Calculated properties

crystal & space group & system & functional & remark & result & experiment \\
\hline
tetragonal CaWMnP2 & No. 119 & - & PBEsol+DMFT & - & theoretical band gap E_g 0.0 eV & - \\
tetragonal RbMg4Sb3 & No. 123 & - & PET-OMAD-S+D3(BJ) (machine-learned potential) & - & enthalpy of formation -0.5 eV per atom & - \\
rhombohedral La2FeZnO6 & No. 148 & - & PET-OMat-S (machine-learned potential) & - & volume per atom 12 Å³ per atom & - \\
orthorhombic YLuPt2In4 & No. 38 & - & r2SCAN & - & theoretical band gap E_g 0.0 eV & - \\
TiZnGa2 & P4/mmm & - & TM & - & enthalpy of formation -0.5 eV per atom & - \\
D03 triiron silicide & - & -3% [111] uniaxial strain & r2SCAN & - & magnetic moment per atom 1.6 Bohr magnetons per atom & unstrained Fe3Si (D0_3, Fm-3m): saturation moment per atom = 1.15 μB (polycrystal, 300 K, MPMS magnetometry) \\
Co6PtPd & P4/mmm & +1.2% uniaxial strain along [110] & PBEsol & - & magnetic moment per atom 1.4 Bohr magnetons per atom & - \\
tetragonal SrCuO2 & - & - & optB88-vdW & - & density of electronic states g(E) within roughly 0.2 eV on either side of the Fermi level 0.186 states/eV per atom; average v_F 6.559 10⁵ m/s & - \\
rhombohedral phosphorus & No. 166 & -1.2% [0001] uniaxial strain & TASK & - & theoretical minimum vertical band gap 4.092 eV & unstrained P (black phosphorus, Cmce): band gap = 0.3 eV (bulk) \\
Ti4Ru2CoCu & Amm2 & - & optB88-vdW & doubtful: it includes the strain energy of another functional's geometry & enthalpy of formation -0.5 eV per atom & - \\
OsPt6Ni & P4/mmm & - & PBEsol & - & density of electronic states g(E) within roughly 0.2 eV on either side of the Fermi level 1.315 states/eV per atom; spin polarization ratio near the Fermi energy -10.67 %; maximum spin magnetic moment on a single atom 0.402 Bohr magnetons; magnetocrystalline anisotropy energy (positive for an easy axis) 0.028 meV per atom; magneto-crystalline anisotropy energy (MAE) per volume (positive values favour an easy axis) 0.311 MJ/m³; orbital moment of the most magnetic element 0.013 Bohr magnetons & - \\
hexagonal GeSSe & No. 186 & in the unit cell of SnSSe & r2SCAN+rVV10 & - & mean nearest-neighbour distance 2.556 Å; mean bond length between the Ge site and its 6 nearest neighbours 2.567 Å & - \\
HfNb2Cu & P4/mmm & - & PET-OMat-S (machine-learned potential) & - & volume per atom 18 Å³ per atom & - \\
C6H4Br2S & P21/c & at 1.5 GPa & HSE06+D3 & - & volume per atom 13 Å³ per atom & C6H4Br2S (P21/c) at ambient pressure: volume = 14.62 Å³/atom (173 K, diffraction) \\
monoclinic C6Br4O6Ru2 & No. 12 & [100]–[010] shear strain: +1.2% & HSE06+D3 & - & theoretical band gap E_g 3.6 eV & - \\
tetragonal TiNb2WCo2 & No. 107 & +1.5% (001) biaxial strain & r2SCAN & - & lattice constant a 4.505 Å; c-axis lattice parameter 17.73 Å; density 9.883 g/cm3; mean nearest-neighbour distance 2.671 Å; shortest center-to-vertex distance in the Ti coordination polyhedron 2.627 Å; largest Ti–ligand distance in the first coordination shell 3.186 Å & - \\
tetragonal Ca2MgAg4Zn3 & No. 115 & - & r2SCAN & - & volume per atom 21 Å³ per atom & - \\
monoclinic CrCu5 & No. 12 & - & r2SCAN & - & volume per atom 12 Å³ per atom & - \\
gamma-Ba4Ta2O9 & No. 176 & external pressure of 8 GPa & LDA & - & conduction-band effective mass 0.94 mₑ & - \\
triclinic V9O17 & No. 2 & +1.5% biaxial strain in (001), no Poisson relaxation & LDA & doubtful: the cells may differ in a second way, such as a distortion that only some of them made, so their differences needn't come from the stated change & density of electronic states g(E) within roughly 0.4 eV on either side of the Fermi level 0.591 states/eV per atom; maximum spin magnetic moment on a single atom 1.364 Bohr magnetons & - \\
ZrTa2Ti3Sn3 & Amm2 & on the lattice of Hf2ZrTi3Sn3 & HSE06 & - & theoretical band gap E_g 0.0 eV & - \\
anatase titanium dioxide & No. 141 & -1.5% [100] uniaxial strain, lateral dimensions fixed & HSE06 & - & mean nearest-neighbour distance 1.911 Å; shortest center-to-vertex distance in the O coordination polyhedron 1.903 Å; largest O–ligand distance in the first coordination shell 1.994 Å & - \\
InAl3P2SbAs & Cm & +2% biaxial strain in the (100) plane & HSE06 & - & conduction-band effective mass 0.16 mₑ & - \\
hexagonal CrPb2 & No. 180 & - & PBEsol+DMFT & - & largest long-lived d-shell local moment in the paramagnetic state 4.625 Bohr magnetons; highest instantaneous on-site magnetic moment of the d electrons 4.670 Bohr magnetons & - \\